First-principles data

crystal	space group	case	theory	remark	result	experiment
tetragonal Ti-Cu-Al compound TiCu2Al	P4/mmm	ordered P4/mmm structure with 33% unlike-atom pairs	DFT-PBEsol	-	volume 13 Å³/atom	TiCu2Al (Fm-3m): volume 13.66 Å³/atom (diffraction)
monoclinic Ag2HgSnS2Se2	Cm	-	DFT-r2SCAN	-	volume 26 Å³/atom	-
rhombohedral gold copper bromide AuCuBr6	R-3	-2% equibiaxial strain in (0001)	DFT-PBEsol	-	calculated band-gap energy 0.0 eV	-
hexagonal platinum monogermanide (PtGe)	P6_3/mmc	using the ZrGe cell parameters	DFT-PBEsol	doubtful	mean Fermi velocity ⟨vF⟩ 6.621 10⁵ m/s	-
cyclohexasulfur (sulfur)	-	-	DFT (LDA)	-	calculated minimum direct band gap 2.174 eV	-
tetragonal ordered Hf0.5Zr0.5IrCoTl	P-4m2	-	DFT-r2SCAN	-	C13 147.0 GPa; C33 214.4 GPa; C44 86.69 GPa; highest spin magnetic moment among all atomic sites 1.469 Bohr magnetons; Hill-averaged Poisson ratio 0.343; polycrystalline longitudinal sound velocity 4.138 km/s	-
rhombohedral scandium tungsten oxide Sc6WO12	R-3	[1-100] axis strained uniaxially by +1%	DFT-r2SCAN	-	volume 11 Å³/atom	unstrained Sc6WO12 (R-3): volume 11.64 Å³/atom (diffraction)
tetragonal SnC9Si2	P-4m2	-	vdW-DF-cx	-	near-Fermi-level density of states (DOS, window half-width ≈ 0.4 eV) 0.058 states/eV per atom	-
tetragonal Ti-Cu compound Ti3Cu4	I4/mmm	-	DFT-PBEsol	-	volume 13 Å³/atom	volume 13.86 Å³/atom (diffraction)
trigonal Ru-Rh-Ni compound Ru4RhNi	P3m1	pressure: 7.5 GPa	BEEF-vdW	-	volume 13 Å³/atom	-
tetragonal Mn-Co compound Mn3Co4	I4mm	-	DFT-PBEsol	-	net spin moment 1.7 μB per atom	-
monoclinic Ti-Pt-Al compound TiPt2Al5	P2/m	-	DFT-HSE06	-	lowest optical phonon frequency at Γ (imaginary shown as negative) 54.15 cm-1	-